(0001) hexagonal Li3Sb surface, 12.5 Å film
functional: RPBE+D3
calculated smallest direct gap: 1.460 eV
measured: Li3Sb (Fm-3m): smallest direct gap = 3.1 eV (film, optical)

AlBN2, (11-20) slab, about 7 Å thick ({110} on the underlying cubic axes), with Sb for the outermost Al
functional: HSE03
calculated smallest direct gap: 2.980 eV

alpha-TeO2 (space group P41212), (001) surface, 5.6 Å film
functional: PBE
calculated smallest direct gap: 1.214 eV
measured: bulk TeO2 (alpha-TeO2 (paratellurite), P41212): smallest direct gap = 3.79 eV (powder, diffuse reflectance spectroscopy)

MoSTe (space group Cm)
functional: HSE06@PBE
calculated smallest direct gap: 1.715 eV

InGaO3 (indium gallium oxide) (space group R-3), (0001) surface plane, 9.5 Å film
functional: PBE0@PBE
calculated smallest direct gap: 3.936 eV
measured: bulk InGaO3 (β-Ga2O3 type, C2/m): band gap = 3.3 eV (approximate)

In4GaP5 (space group Imm2), (100) surface, 8.2 Å film
functional: PBEsol
calculated smallest direct gap: 1.226 eV
measured: bulk Ga0.2In0.8P (alloy, F-43m): band gap = 1.54 eV (single crystal, 300 K, direct, absorption)

rock-salt RbCl (space group Fm-3m), (001) surface, 10.0 Å film
functional: r2SCAN
calculated smallest direct gap: 5.484 eV
measured: bulk RbCl (NaCl type, Fm-3m): band gap = 8.2 eV

PbAs2Se2Te2 (space group R-3m), two-dimensional crystal, 1 layer
functional: LDA
calculated smallest direct gap: 0.916 eV